1. ordered NaIn$_{0.5}$Ga$_{0.5}$Te$_{2}$ (space group #82): PBEsol lowest Γ-point phonon frequency excluding acoustic modes (imaginary reported as negative) 28.29 cm⁻¹, direction-averaged optical dielectric constant 6.666, long-wavelength refractive index n$_{∞}$ averaged over polarisation directions 2.582
2. B$_{2}$NP (space group #160), (0001) plane strained biaxially by +1.5%: SOGGA (remark: doubtful: the gap is so narrow that the bands may be crossed or inverted) calculated bandgap 0.14 eV
3. CdZnHg2STe3 (space group Amm2): B3PW91 calculated lowest direct bandgap 1.022 eV
4. Pb$_{2}$MnO$_{3}$ (space group #71): HSEsol (remark: not the ground state) calculated bandgap 0.00 eV
5. Ru2CuAl (space group Fm-3m): HISS lowest Γ-point phonon frequency excluding acoustic modes (imaginary reported as negative) 90.77 cm⁻¹
6. Ba$_{2}$IrO$_{4}$ (space group #139), (110) plane strained biaxially by +0.5%: PET-MAD-S 1.6 (machine-learned potential) total energy per atom referenced to zero strain 0.534 meV/atom, mean in-plane stress σ$_{∥}$ (positive = tensile) 1.039 GPa
7. Y2S2Se (space group Immm), on the lattice of Sc2S2Se: TASK calculated bandgap 2.15 eV
8. PtNiCuAl$_{3}$ (space group #156), -1.2% uniaxial strain parallel to [1$\bar{1}$00]: MACE-MPA-0 (machine-learned potential) total energy per atom referenced to zero strain 0.419 meV/atom, stress along the uniaxial loading direction (positive for tension) -0.926 GPa
9. ordered Si$_{0.5}$Sn$_{0.25}$Ge$_{0.25}$ (space group #9), +2% strain along [001], no Poisson relaxation: r2SCAN lowest Γ-point phonon frequency excluding acoustic modes (imaginary reported as negative) 81.06 cm⁻¹
10. SrAg$_{2}$SiSe$_{4}$ (space group #121): N12-SX calculated bandgap 0.85 eV
11. Pd3In (space group Pm-3m): r2SCAN a 3.999 angstrom, D$_{calc}$ 11.27 g/cm³, mean nearest-neighbour distance 2.828 angstrom
12. CaMg5La4 (space group P2/m): HSE06 ΔE$_{f}$ 0.03 eV/atom
13. Cu5ZnSe (space group P4/mmm): r²SCAN+rVV10 volume per atom 13.4 Å3/atom
14. Cu$_{3}$Zn (space group #187): HSE12s calculated bandgap 0.00 eV
15. MgCdSTe (space group R3m): PET-OMAD-S (machine-learned potential) volume per atom 28.3 Å3/atom
16. AlBP2 (space group P3m1): PET-OMat-S (machine-learned potential) volume per atom 16.1 Å3/atom
17. ordered In$_{0.25}$Al$_{0.75}$P$_{0.5}$Sb$_{0.5}$ (space group #8): PBEsol calculated bandgap 0.91 eV
18. Sc$_{3}$Co$_{6}$CdIn$_{2}$ (space group #12): r2SCAN calculated bandgap 0.00 eV
19. ZnWO$_{4}$ (space group #88): rVV10 ΔE$_{f}$ -2.01 eV/atom [measured: ZnWO4 (monoclinic, P2/c): formation enthalpy = -1230.9 kJ/mol (298 K)]
20. CsLiCdSe$_{2}$ (space group #119): MACE-MPA-0+D3(BJ) (machine-learned potential) bulk modulus K 24 GPa
21. AgGa$_{2}$AsTe$_{2}$ (space group #119): PBEsol calculated bandgap 0.00 eV
22. MoPt (space group Pmma), -2.4% biaxial strain in the (010) plane, other dimensions held: r2SCAN (remark: without LO-TO splitting) maximum zone-center phonon frequency (no LO-TO splitting) 251 cm⁻¹
23. ordered TiNbSe$_{0.25}$S$_{0.75}$ (space group #107): SevenNet-l3i5 (machine-learned potential) (remark: doubtful: it includes the strain energy of another functional's geometry) excess enthalpy over a mechanical mixture of P4/nmm TiNbSe and P4/nmm TiNbS 5.400 meV/atom
24. NiAs-type PtSn, (0001) plane strained biaxially by -1.5%: PET-OMat-S (machine-learned potential) total energy per atom referenced to zero strain 5.610 meV/atom, mean in-plane stress σ$_{∥}$ (positive = tensile) -2.878 GPa
25. Al3PSb2 (space group I-4m2), +1% biaxial strain in the (110) plane: PET-OMAD-S+D3(BJ) (machine-learned potential) total energy per atom referenced to zero strain 1.298 meV/atom, mean in-plane stress σ$_{∥}$ (positive = tensile) 0.833 GPa
26. Pb$_{2}$Sn$_{2}$HgSe$_{5}$ (space group #8): BEEF-vdW volume per atom 30.3 Å3/atom
27. B$_{4}$As$_{3}$P (space group #215): MGGAC electron effective mass 0.30 m_0
28. thortveitite (Sc$_{2}$Si$_{2}$O$_{7}$), (001) plane strained biaxially by +2.4%: r2SCAN a 6.670 angstrom, unit-cell edge length b 8.703 angstrom, lattice parameter c 4.592 angstrom, D$_{calc}$ 3.308 g/cm³, mean nearest-neighbour distance 1.716 angstrom, shortest bond length from O to its first coordination sphere 1.619 angstrom [measured: Sc2Si2O7 (C2/m): a = 6.505, b = 8.501, c = 4.68 Å (295 K, powder X-ray diffraction, on the paper's own axes); unstrained Sc2Si2O7 (thortveitite, C2/m): density = 3.3 g/cm³]
29. Al$_{3}$P$_{2}$Sb (space group #119), +2% strain along [001], no Poisson relaxation: SCAN0 calculated lowest direct bandgap 2.732 eV
30. Nb4ZnGaC2 (space group P-6m2): HSE06 calculated bandgap 0.00 eV
31. Ge2ZrTiO8 (space group Cmm2): DSH calculated bandgap 4.63 eV
32. LiCuInAlS$_{4}$ (space group #82): vdW-DF2 electron effective mass 0.26 m_0